tetragonal Fe1 Mn1 Nb6 in I4/mmm, #139 was studied in r2SCAN, where its volume equals 16.6 Å³/atom.
orthorhombic Cl5 Cu1 Hg1 Rb2 in Cmc2$_1$, #36 was studied in r²SCAN+rVV10, where its volume equals 27.2 Å³/atom.
Measurements on AgCd (Pm-3m) find a volume of 18.46 Å³/atom (diffraction). Within r2SCAN, β′-AgCd is found to have a volume of 18.7 Å³/atom.
Within r2SCAN, rhombohedral Rh9 Sr2 Y1 in R-3m, #166 is found to have a volume of 17.9 Å³/atom.
Within r2SCAN, cubic Fe4 Rh1 V1 in F-43m, #216 is found to have a volume of 12.7 Å³/atom.
Pd5Au6 in Cmmm was studied in r2SCAN, where its volume equals 17.2 Å³/atom.
tetragonal Al5 Hf1 Pd2 in I4/mmm, #139 was studied in r2SCAN, where its volume equals 15.6 Å³/atom.
Within r²SCAN+U, tetragonal Ba2 Cr1 O6 W1 in I4/mmm, #139 is found to have a volume of 13.8 Å³/atom.
Within r²SCAN+rVV10, cubic Ag1 Ba1 Sb1 Sr1 in F-43m, #216 is found to have a volume of 33.0 Å³/atom.
In experiments on Mn2O3 (Ia-3), the volume is 10.48 Å³/atom (diffraction). Mn2O3 in R-3 was studied in r²SCAN+U, where its volume equals 10.3 Å³/atom.
ZrZn2Ge in I4/mmm was studied in r2SCAN, where its volume equals 16.7 Å³/atom.
Within r2SCAN, trigonal Ba2 Sr7 in P-31m, #162 is found to have a volume of 59.2 Å³/atom.
Within r2SCAN, orthorhombic Au1 Ca1 La2 in Cmcm, #63 is found to have a volume of 32.8 Å³/atom.
tetragonal Ac1 Ag1 F8 Hg2 in I-4m2, #119 was studied in r2SCAN, where its volume equals 15.5 Å³/atom.
orthorhombic Au2 Ca5 Ge2 in Cmce, #64 was studied in r2SCAN, where its volume equals 26.2 Å³/atom.
Within r2SCAN, tetragonal Ba1 Cu1 O4 Sr1 in I4mm, #107 is found to have a volume of 13.9 Å³/atom.